Computed values

LiVF4 (P21/c); r2SCAN; mass per unit volume 3.42 g/cc; ΔE vs. competing phases -8 meV per atom; cohesive energy 4.88 eV per atom
ZnMg2S3 (Cc); r2SCAN; formation energy from the elements -1.41 eV per atom
ZnLa5I4 (I4/m); r²SCAN+rVV10; mean atomic volume 33.2 Å³/atom
Ni2In-type CaF2 (P63/mmc); r²SCAN+rVV10 (remark: without LO-TO splitting); highest optical phonon frequency at Γ 434 cm⁻¹; vs observed: CaF2 (fluorite, Fm-3m): highest zone-centre phonon = 320 cm⁻¹ (Raman spectroscopy)
Sm2MnRhO6 (P21/c); harmonic phonons in HSE06 (with PBEsol+U's Born charges); maximum HSE06 phonon frequency at Γ (no NAC) 703 cm⁻¹; largest imaginary phonon frequency (HSE06, given as negative, 0 if none) -139 cm⁻¹; wavenumber of the lowest-lying q = 0 optical phonon at the HSE06 level (negative for an unstable mode) 92 cm⁻¹; minimum phonon frequency over cell-doubling q-points from HSE06 (negative values denote imaginary frequencies) -139 cm⁻¹; HSE06 maximum phonon frequency ω_max 726 cm⁻¹
σ-Ni2P2O7 (P21/c); r²SCAN+U; B_0 137 GPa
Al3CoEr (Pnma); r2SCAN; elastic shear modulus 64 GPa; Young's modulus 159 GPa
TmVO4 (I41/amd); r²SCAN+U; average sound velocity v_m 3.38 km/s; maximum speed of sound in any direction 7.42 km/s; lowest elastic wave velocity along any direction 1.92 km/s; acoustic impedance Z (polycrystal) 37.7 MRayl; minimum lattice thermal conductivity at 300 K (Cahill model) 1.07 W/(m·K)
WNi4 (I4/m); r2SCAN; formation energy from the elements -0.06 eV per atom
LaRbO2 (R-3m); Boltzmann equation in r²SCAN; wave-like tunneling fraction of the lattice thermal conductivity at 300 K from the Boltzmann transport equation with r2SCAN 3.64 %; anisotropy factor κ_lat(max)/κ_lat(min) at T = 300 K from the BTE with the r2SCAN meta-GGA 2.31; κ_lat along the lowest-conductivity axis (T = 300 K, r²SCAN) 2.36 W/(m·K); mean relative phonon linewidth at 300 K (BTE, r2SCAN) 3.16 %; direction-averaged lattice contribution to the thermal conductivity at 300 K from Boltzmann transport theory at the r2SCAN level 4.42 W/(m·K)
lanarkite-type dilead molybdate; r2SCAN; formation energy from the elements -1.80 eV per atom; vs observed: formation enthalpy = -1274 kJ/mol, or -1.651 eV/atom (298.15 K, solution calorimetry)
W2CuLuO8 (P2/c); r²SCAN+rVV10; mass per unit volume 8.65 g/cc; ΔE vs. competing phases -1 meV per atom; cohesive energy 6.51 eV per atom